When Ni2SiO4 (Fd-3m) is measured, the highest zone-centre phonon is 848 cm⁻¹ (Raman). Calculations on Ni$_2$SiO$_4$ [Fd$\bar{3}$m, #227] with r2SCAN+U yield a highest vibration at Γ, without the longitudinal shift of 838 cm⁻¹, a share of the strongest infrared line in the strength of all of 64 %, a strength of the strongest infrared line of 3171 km/mol per formula unit, a strength per volume of all the infrared lines of 75.25 km/mol per Å³ and a frequency of the strongest infrared line of 802 cm⁻¹.
Calculations on DyNi3Al9 [R32, #155] with r2SCAN meta-GGA yield a highest vibration at Γ, without the longitudinal shift of 432 cm⁻¹, a lowest optical vibration of 107 cm⁻¹ and a root-mean-square frequency of the vibrations of 266 cm⁻¹.
Calculations on LiCu$_3$Ti$_2$O$_6$ [P6$_3$/mcm, #193] (window: 50 180) with r2SCAN+U yield a highest vibration at Γ, without the longitudinal shift of 772 cm⁻¹.
With r2SCAN meta-GGA, we obtain for YMg$_9$ [P$\bar{6}$m2, #187] a highest vibration at Γ, without the longitudinal shift of 265 cm⁻¹, a lowest optical vibration of 35 cm⁻¹ and a frequency of Y in step with its own copies of 70 cm⁻¹.
Calculations on BaNi$_9$P$_5$ [P6$_3$/mmc, #194] with r2SCAN meta-GGA yield a highest vibration at Γ, without the longitudinal shift of 479 cm⁻¹, a lowest optical vibration of 82 cm⁻¹ and a frequency of Ba in step with its own copies of 102 cm⁻¹.
Calculations on BaIrF$_6$ [R$\bar{3}$, #148] with r2SCAN meta-GGA yield a highest vibration at Γ, without the longitudinal shift of 612 cm⁻¹.
Calculations on MnHfO3 [R-3] with r2SCAN+U yield a highest vibration at Γ, without the longitudinal shift of 656 cm⁻¹, a share of the strongest infrared line in the strength of all of 38 %, a strength of the strongest infrared line of 1644 km/mol per formula unit, a strength per volume of all the infrared lines of 71.31 km/mol per Å³ and a frequency of the strongest infrared line of 279 cm⁻¹.
With r2SCAN meta-GGA, we obtain for ScVC2 [P63/mmc] a highest vibration at Γ, without the longitudinal shift of 778 cm⁻¹.
Calculations on TeS$_2$O$_8$ [C2/c, #15] with r2SCAN+rVV10 yield a highest vibration at Γ, without the longitudinal shift of 1317 cm⁻¹, a strongest Raman line between 120 and 400 cm⁻¹ of 278 cm⁻¹, a scattering efficiency of the strongest Raman line between 120 and 400 cm⁻¹ of 248.4 10⁻⁹ per cm and steradian, a share of the strongest Raman line between 120 and 400 cm⁻¹ in the spectrum's area of 15 % and a scattering efficiency of all the Raman lines between 120 and 400 cm⁻¹, longitudinal ones aside of 594.3 10⁻⁹ per cm and steradian.
With r2SCAN meta-GGA, we obtain for WSi$_2$O$_7$ [Pa$\bar{3}$, #205] a highest vibration at Γ, without the longitudinal shift of 1199 cm⁻¹, a share of the strongest infrared line between 770 and 1250 cm⁻¹ in the strength of all of 36 %, a strength of the strongest infrared line between 770 and 1250 cm⁻¹ of 5981 km/mol per formula unit, a strength per volume of all the infrared lines between 770 and 1250 cm⁻¹ of 88.30 km/mol per Å³ and a strongest infrared line between 770 and 1250 cm⁻¹ of 905 cm⁻¹.
Calculations on CuMg$_3$O$_4$ [I4/mmm, #139] with r2SCAN+U yield a highest vibration at Γ, without the longitudinal shift of 540 cm⁻¹, a share of the strongest infrared line in the strength of all of 44 %, a strength of the strongest infrared line of 2151 km/mol per formula unit, a strength per volume of all the infrared lines of 65.54 km/mol per Å³ and a frequency of the strongest infrared line of 422 cm⁻¹.
Experimentally, HfO2 (P21/c) has a highest zone-centre phonon of 773 cm⁻¹ (Raman scattering). With r2SCAN meta-GGA, we obtain for rutile HfO$_2$ a highest vibration at Γ, without the longitudinal shift of 801 cm⁻¹, a strongest Raman line between 120 and 400 cm⁻¹ of 127 cm⁻¹, a scattering efficiency of the strongest Raman line between 120 and 400 cm⁻¹ of 0.4 10⁻⁹ per cm and steradian, a share of the strongest Raman line between 120 and 400 cm⁻¹ in the spectrum's area of 0.00 % and a scattering efficiency of all the Raman lines between 120 and 400 cm⁻¹, longitudinal ones aside of 0.4 10⁻⁹ per cm and steradian.
With r2SCAN meta-GGA, we obtain for BaPd$_3$Sb$_4$ [Cmcm, #63] a highest vibration at Γ, without the longitudinal shift of 189 cm⁻¹, a lowest optical vibration of 22 cm⁻¹ and a frequency of Ba in step with its own copies of 56 cm⁻¹.
With r2SCAN+U, we obtain for delafossite CuCoO2 [R-3m] a highest vibration at Γ, without the longitudinal shift of 738 cm⁻¹, a share of the strongest infrared line in the strength of all of 80 %, a strength of the strongest infrared line of 1128 km/mol per formula unit, a strength per volume of all the infrared lines of 35.78 km/mol per Å³ and a frequency of the strongest infrared line of 617 cm⁻¹.
With r2SCAN meta-GGA, we obtain for ScPt$_2$Pb [P6$_3$/mmc, #194] a highest vibration at Γ, without the longitudinal shift of 192 cm⁻¹, a lowest optical vibration of 33 cm⁻¹ and a frequency of Sc in step with its own copies of 163 cm⁻¹.
With r2SCAN meta-GGA, we obtain for Y$_5$Ga$_2$Pb$_{13}$ [Pmm2, #25] a highest vibration at Γ, without the longitudinal shift of 163 cm⁻¹, a lowest optical vibration of 11 cm⁻¹ and a frequency of Y in step with its own copies of 112 cm⁻¹.
With r2SCAN+rVV10, we obtain for beta-SeO$_2$ a highest vibration at Γ, without the longitudinal shift of 927 cm⁻¹, a strongest Raman line between 700 and 1400 cm⁻¹ of 885 cm⁻¹, a scattering efficiency of the strongest Raman line between 700 and 1400 cm⁻¹ of 529.2 10⁻⁹ per cm and steradian, a share of the strongest Raman line between 700 and 1400 cm⁻¹ in the spectrum's area of 20 % and a scattering efficiency of all the Raman lines between 700 and 1400 cm⁻¹, longitudinal ones aside of 701.6 10⁻⁹ per cm and steradian.
Calculations on Si$_2$OS$_3$ [P$\bar{4}$n2, #118] with r2SCAN meta-GGA yield a highest vibration at Γ, without the longitudinal shift of 1116 cm⁻¹, a strongest Raman line between 120 and 400 cm⁻¹ of 389 cm⁻¹, a scattering efficiency of the strongest Raman line between 120 and 400 cm⁻¹ of 434.1 10⁻⁹ per cm and steradian, a share of the strongest Raman line between 120 and 400 cm⁻¹ in the spectrum's area of 40 % and a scattering efficiency of all the Raman lines between 120 and 400 cm⁻¹, longitudinal ones aside of 924.4 10⁻⁹ per cm and steradian.
With r2SCAN meta-GGA, we obtain for DyNiB$_4$ [I4/mmm, #139] a highest vibration at Γ, without the longitudinal shift of 1139 cm⁻¹, a lowest optical vibration of 110 cm⁻¹ and a root-mean-square frequency of the vibrations of 559 cm⁻¹.
With r2SCAN meta-GGA, we obtain for CeV$_4$O$_{12}$ [P4/nbm, #125] a highest vibration at Γ, without the longitudinal shift of 994 cm⁻¹, a share of the strongest infrared line in the strength of all of 60 %, a strength of the strongest infrared line of 18010 km/mol per formula unit, a strength per volume of all the infrared lines of 110.88 km/mol per Å³ and a frequency of the strongest infrared line of 761 cm⁻¹.
Calculations on MoOF$_4$ [I4, #79] with r2SCAN meta-GGA yield a highest vibration at Γ, without the longitudinal shift of 972 cm⁻¹, a strongest Raman line between 700 and 1400 cm⁻¹ of 972 cm⁻¹, a scattering efficiency of the strongest Raman line between 700 and 1400 cm⁻¹ of 193.6 10⁻⁹ per cm and steradian, a share of the strongest Raman line between 700 and 1400 cm⁻¹ in the spectrum's area of 46 % and a scattering efficiency of all the Raman lines between 700 and 1400 cm⁻¹, longitudinal ones aside of 247.9 10⁻⁹ per cm and steradian.
With r2SCAN+U, we obtain for ErCuO$_2$ [P2/c, #13] a highest vibration at Γ, without the longitudinal shift of 620 cm⁻¹, a share of the strongest infrared line in the strength of all of 27 %, a strength of the strongest infrared line of 640 km/mol per formula unit and a strength per volume of all the infrared lines of 41.49 km/mol per Å³.
Calculations on Ti11N20 [P4/mmm] with r2SCAN meta-GGA yield a highest vibration at Γ, without the longitudinal shift of 2175 cm⁻¹, a lowest optical vibration of 118 cm⁻¹ and a root-mean-square frequency of the vibrations of 584 cm⁻¹.
Calculations on NaReO4 [I41/a] with r2SCAN+rVV10 yield a highest vibration at Γ, without the longitudinal shift of 992 cm⁻¹, a strongest Raman line between 120 and 400 cm⁻¹ of 341 cm⁻¹, a scattering efficiency of the strongest Raman line between 120 and 400 cm⁻¹ of 109.5 10⁻⁹ per cm and steradian, a share of the strongest Raman line between 120 and 400 cm⁻¹ in the spectrum's area of 12 % and a scattering efficiency of all the Raman lines between 120 and 400 cm⁻¹, longitudinal ones aside of 297.8 10⁻⁹ per cm and steradian.
Experiment gives SiO2 (P42/mnm) a highest zone-centre phonon of 966.2 cm⁻¹ (Raman). With r2SCAN meta-GGA, we obtain for SiO2 [Fdd2] a highest vibration at Γ, without the longitudinal shift of 1278 cm⁻¹, a share of the strongest infrared line between 770 and 1250 cm⁻¹ in the strength of all of 20 %, a strength of the strongest infrared line between 770 and 1250 cm⁻¹ of 519 km/mol per formula unit, a strength per volume of all the infrared lines between 770 and 1250 cm⁻¹ of 55.90 km/mol per Å³ and a strongest infrared line between 770 and 1250 cm⁻¹ of 1075 cm⁻¹.
With r2SCAN+rVV10, we obtain for CsYZnS$_3$ [Cmcm, #63] a highest vibration at Γ, without the longitudinal shift of 324 cm⁻¹, a frequency of the strongest infrared line of 197 cm⁻¹, a share of the strongest infrared line in the strength of all of 41 %, a strength of the strongest infrared line of 810 km/mol per formula unit and a strength per volume of all the infrared lines of 12.22 km/mol per Å³.
Calculations on Bi$_4$Ti$_3$O$_{12}$ [I$\bar{4}$3d, #220] with r2SCAN+U yield a highest vibration at Γ, without the longitudinal shift of 825 cm⁻¹, a share of the strongest infrared line in the strength of all of 59 %, a strength of the strongest infrared line of 13921 km/mol per formula unit, a strength per volume of all the infrared lines of 74.88 km/mol per Å³ and a frequency of the strongest infrared line of 661 cm⁻¹.
With r2SCAN+rVV10, we obtain for BiInS [C2/m] a highest vibration at Γ, without the longitudinal shift of 266 cm⁻¹, a share of the strongest infrared line in the strength of all of 43 %, a strength of the strongest infrared line of 413 km/mol per formula unit and a strength per volume of all the infrared lines of 10.73 km/mol per Å³.
Calculations on KNdO2 [P63/mmc] with r2SCAN+rVV10 yield a highest vibration at Γ, without the longitudinal shift of 469 cm⁻¹, a frequency of the strongest infrared line of 232 cm⁻¹, a share of the strongest infrared line in the strength of all of 79 %, a strength of the strongest infrared line of 2114 km/mol per formula unit and a strength per volume of all the infrared lines of 38.17 km/mol per Å³.
When HfSiO4 (I41/amd) is measured, the highest zone-centre phonon is 1018 cm⁻¹ (Raman spectroscopy). Calculations on reidite-type HfSiO$_4$ with r2SCAN meta-GGA yield a highest vibration at Γ, without the longitudinal shift of 900 cm⁻¹, a strongest Raman line between 120 and 400 cm⁻¹ of 341 cm⁻¹, a scattering efficiency of the strongest Raman line between 120 and 400 cm⁻¹ of 17.5 10⁻⁹ per cm and steradian, a share of the strongest Raman line between 120 and 400 cm⁻¹ in the spectrum's area of 10 % and a scattering efficiency of all the Raman lines between 120 and 400 cm⁻¹, longitudinal ones aside of 36.9 10⁻⁹ per cm and steradian.
With r2SCAN meta-GGA, we obtain for YHf$_2$Cu$_2$ [I4/mmm, #139] a highest vibration at Γ, without the longitudinal shift of 162 cm⁻¹, a lowest optical vibration of 74 cm⁻¹ and a frequency of Y in step with its own copies of 103 cm⁻¹.
Calculations on Sm$_2$Mn$_2$O$_7$ [Fd$\bar{3}$m, #227] with r2SCAN+U yield a highest vibration at Γ, without the longitudinal shift of 658 cm⁻¹, a share of the strongest infrared line in the strength of all of 64 %, a strength of the strongest infrared line of 8426 km/mol per formula unit, a strength per volume of all the infrared lines of 102.85 km/mol per Å³ and a frequency of the strongest infrared line of 427 cm⁻¹.